GW (G₀W₀@LDA) run on tetragonal Cd2STe in P-4m2, #115 finished: calculated smallest valence-to-conduction band gap at the same k-point = 1.158 eV
PBEsol run on 6H-SiC in P63mc, +2% biaxial strain in the (0001) plane finished: calculated smallest valence-to-conduction band gap at the same k-point = 3.015 eV [observed: unstrained SiC (cubic, F-43m): smallest direct gap = 6.0 eV (300 K)]
GW (G₀W₀@PBE) run on orthorhombic Zr3GeO8 in Immm, #71 finished: calculated smallest valence-to-conduction band gap at the same k-point = 3.461 eV
LDA (VWN) run on SnCdO2 in P4mm, on the lattice of SnZnO2 finished: calculated smallest valence-to-conduction band gap at the same k-point = 0.948 eV
HSE06 run on trigonal ScIn2GaN4 (scandium indium gallium nitride) in P3m1, #156, at 2.5 GPa finished: calculated smallest valence-to-conduction band gap at the same k-point = 1.903 eV
PBE+D2 run on orthorhombic AlB3N4 in Imm2, #44, at 2 GPa finished: calculated smallest valence-to-conduction band gap at the same k-point = 2.676 eV
GW (G₀W₀@PBE) run on monoclinic SnWO5 (tin tungsten oxide) in Pm, #6, at 20 GPa finished: calculated smallest valence-to-conduction band gap at the same k-point = 2.493 eV
GW (G₀W₀@PBEsol) run on BaMg2P2 in P-3m1, +1.5% biaxial strain in the (0001) plane finished: calculated smallest valence-to-conduction band gap at the same k-point = 2.561 eV
PBEsol run on Li3SbS4 in I-42m finished: calculated smallest valence-to-conduction band gap at the same k-point = 2.166 eV
LDA run on h-BN in P63/mmc, +1% uniaxial strain along [1-100] finished: calculated smallest valence-to-conduction band gap at the same k-point = 3.147 eV [observed: BN (hexagonal (layered), P63/mmc): smallest direct gap = 6.42 eV (film, 300 K, photocurrent excitation spectroscopy)]
GW (G₀W₀@PBE) run on B1 potassium fluoride, at 10 GPa finished: calculated smallest valence-to-conduction band gap at the same k-point = 10.89 eV [observed: KF (Fm-3m) at ambient pressure: band gap = 10.8 eV]
HSE06@PBE run on SrGa2As2 in P21/c, -3% biaxial strain in the (001) plane (remark: doubtful: the k-points may have missed a band edge, or a crossing of bands) finished: calculated smallest valence-to-conduction band gap at the same k-point = 1.865 eV